Computed values

formula  space group  method  calculated band gap [eV]  measured
MgZn2As2  P-3m1, #164  HSEsol  0.69  -
Ba2BiIrO6  C2/m, #12  DFT-HSE06  1.18  -
Ag3In8Ga  I4/mmm, #139  DFT-r2SCAN  0.00  -
orthorhombic CaMnO3  -  r2SCANh  2.40  band gap 1.55 eV (onset of optical conductivity)
LiMoOCl2F3  C2/m, #12  rev-vdW-DF2  1.46  -
Mg2GaAlO5  Ima2, #46  TASK  4.36  -
Y5NbMo2O16  P2/c, #13  DFT-HSE06  2.89  -
MgH2  P-3m1, #164  DFT-HSE06  5.12  -
Cs2TlSbTe3  P213, #198  DFT-HSE06  2.15  -
Cs2VSbO6  Pnma, #62  DFT-HSE06  4.44  -
chalcopyrite CuBSe2  I-42d  TASK  2.13  -
TaO(AsO4)  P212121, #19  DFT-r2SCAN  4.20  -
ZnPt2O5  Cc, #9  DFT-HSE06  2.18  -
IrBeB3  Pmn21  DFT-HSE06  1.97  -
GaAlSe3  Cm  DFT-HSE06  2.00  -
AlGe2AsO8  Immm, #71  DFT-r2SCAN  2.01  -
CdZnSb2  Pca21, #29  DFT-HSE06  0.44  -
Lu2Th3Sn3B  P63/mcm, #193  DFT-r2SCAN  0.00  -
Gd2O3  Pnma, #62  DFT-HSE06  3.66  Gd2O3 (Ia-3): band gap 5.5 eV
NiGe2  Pnnm  DFT-r2SCAN  0.00  -
BiCu2O4  I41/a  r2SCAN+U  0.48  -
Rb2GaAlSn4  P21  DFT-r2SCAN  0.73  -
Cr2ZrVO6  R3, #146  DFT-HSE06  2.32  -
PoS2  P-3m1  DFT-HSE06  1.04  -